## ReSSe (P-3m1)
vdW-DF-cx results
remark: without LO-TO splitting
highest Γ-point phonon frequency: 390 cm-1

## N2VZr (P-6m2)
MACE-MPA-0 (machine-learned potential) results
remark: without LO-TO splitting
highest Γ-point phonon frequency: 552 cm-1

## BaO6SrV2 (P-6m2)
PET-OMat-S (machine-learned potential) results
remark: without LO-TO splitting
highest Γ-point phonon frequency: 667 cm-1

## SrCaZr2O6 (P4/mmm)
MACE-MPA-0 (machine-learned potential) results
remark: without LO-TO splitting
highest Γ-point phonon frequency: 799 cm-1

## HfWO5 (I4mm)
DFT-PBE results
remark: without LO-TO splitting
highest Γ-point phonon frequency: 1009 cm-1

## BaNiHfO4 (I4mm)
PET-OMat-S (machine-learned potential) results
remark: without LO-TO splitting
highest Γ-point phonon frequency: 611 cm-1

## ordered Ga0.5Al0.5P (P3m1), at p = 1 GPa
DFT-PBEsol results
remark: without LO-TO splitting
highest Γ-point phonon frequency: 444 cm-1

## Ga2PSb (R-3m), on the lattice of In2PSb
DFT-PBEsol results
remark: without LO-TO splitting
highest Γ-point phonon frequency: 131 cm-1

## ordered Ta0.75Nb0.25C (Cmmm)
PET-OMat-S (machine-learned potential) results
remark: without LO-TO splitting
highest Γ-point phonon frequency: 657 cm-1

## CdSO3 (cadmium sulfite) (P2_1/m)
SevenNet-0 (machine-learned potential) results
remark: doubtful: it relaxed to a cell whose proportions differ from the given one's by over 8%; without LO-TO splitting
highest Γ-point phonon frequency: 951 cm-1

## zinc blende gallium antimonide (F-43m), -0.8% axial strain in the [001] direction
DFT (LDA) results
remark: without LO-TO splitting
highest Γ-point phonon frequency: 229 cm-1
observed: GaSb (F-43m): highest zone-centre phonon 226 cm⁻¹ (by Raman scattering, on a bulk sample)

## wurtzite InSb (P63mc)
AM05 results
remark: without LO-TO splitting
highest Γ-point phonon frequency: 179 cm-1
observed: InSb (zinc blende, F-43m): highest zone-centre phonon 180 cm⁻¹ (Raman spectroscopy)

## Mg4O8SiSn (F-43m)
rigid-ion Morse (force field) results
remark: without LO-TO splitting
highest Γ-point phonon frequency: 894 cm-1

## GaNbCS (R3m)
PET-OMat-S (machine-learned potential) results
remark: without LO-TO splitting
highest Γ-point phonon frequency: 464 cm-1

## fluorite ceria, -1% axial strain in the [110] direction
PET-OMat-S (machine-learned potential) results
remark: without LO-TO splitting
highest Γ-point phonon frequency: 421 cm-1
observed: unstrained CeO2 (cubic fluorite, Fm-3m): highest zone-centre phonon 462 cm⁻¹ (powder, Raman spectroscopy)

## CuAu-ordered GaAs0.5Sb0.5 (P-4m2)
optB88-vdW results
remark: without LO-TO splitting
highest Γ-point phonon frequency: 231 cm-1

## SSn3Te2 (P-3m1)
SevenNet-l3i5 (machine-learned potential) results
remark: without LO-TO splitting
highest Γ-point phonon frequency: 173 cm-1

## hcp Ni (P63/mmc), +1.6% uniaxial strain along [1-100]
MACE-MPA-0 (machine-learned potential) results
remark: without LO-TO splitting
highest Γ-point phonon frequency: 283 cm-1

## rock-salt CsCl (Fm-3m), -2% uniaxial strain along [110]
DFT-PBEsol results
remark: without LO-TO splitting
highest Γ-point phonon frequency: 102 cm-1
observed: CsCl (Pm-3m): highest zone-centre phonon 101 cm⁻¹ (film, far-infrared transmission)

## half-Heusler MgCuBi (F-43m)
PBEsol+SOC results
remark: without LO-TO splitting
highest Γ-point phonon frequency: 193 cm-1

## NiAs-type nickel bismuthide (P6_3/mmc), +2% axial strain in the [0001] direction
PET-OMAD-S (machine-learned potential) results
remark: without LO-TO splitting
highest Γ-point phonon frequency: 192 cm-1

## ZnCdGaAl3O8 (R3m), +1.5% biaxial strain in the (0001) plane, other dimensions held
DFT-r2SCAN results
remark: without LO-TO splitting
highest Γ-point phonon frequency: 789 cm-1

## beta-quartz germanium dioxide
DFT-r2SCAN results
remark: without LO-TO splitting
highest Γ-point phonon frequency: 1047 cm-1
observed: GeO2 (rutile-type, P42/mnm): highest zone-centre phonon 873 cm⁻¹ (300 K, micro-Raman spectroscopy)

## AgSn (Pmmn)
DFT-PBE results
remark: without LO-TO splitting
highest Γ-point phonon frequency: 119 cm-1

## half-Heusler titanium nickel tin, biaxially strained by +2.25% in the (001) plane, cell otherwise fixed
rev-vdW-DF2 results
remark: without LO-TO splitting
highest Γ-point phonon frequency: 229 cm-1
observed: unstrained TiNiSn (F-43m): highest zone-centre phonon 255 cm⁻¹ (Raman spectroscopy)

## Ag3Sn (Pm-3m)
MACE-MPA-0 (machine-learned potential) results
remark: without LO-TO splitting
highest Γ-point phonon frequency: 118 cm-1

## β-antimony tetroxide (C2/c), -3% axial strain in the [100] direction
PET-OMAD-S+D3(BJ) (machine-learned potential) results
remark: without LO-TO splitting
highest Γ-point phonon frequency: 764 cm-1

## sphalerite-type cadmium telluride, biaxially strained by -3% in the (001) plane, cell otherwise fixed
Stillinger-Weber (force field) results
remark: without LO-TO splitting
highest Γ-point phonon frequency: 216 cm-1
observed: unstrained CdTe (F-43m): highest zone-centre phonon 141 cm⁻¹ (Raman scattering)

## C2NbV (P-6m2), biaxially strained by -3% in the (0001) plane
DFT-PBEsol results
remark: without LO-TO splitting
highest Γ-point phonon frequency: 712 cm-1

## rutile-type tellurium dioxide
MACE-MPA-0 (machine-learned potential) results
remark: without LO-TO splitting
highest Γ-point phonon frequency: 503 cm-1
observed: TeO2 (alpha-TeO2 tetragonal, P41212): highest zone-centre phonon 784 cm⁻¹ (single crystal, polarized Raman)

## CsCl-type AgLi, +1% axial strain in the [110] direction
PET-OMat-S (machine-learned potential) results
remark: without LO-TO splitting
highest Γ-point phonon frequency: 309 cm-1

## InS (indium monosulfide) (P6_3/mmc)
PBE+D3(BJ) results
remark: without LO-TO splitting
highest Γ-point phonon frequency: 288 cm-1
observed: InS (Pnnm): highest zone-centre phonon 317.6 cm⁻¹ (single crystal, 300 K, Raman scattering)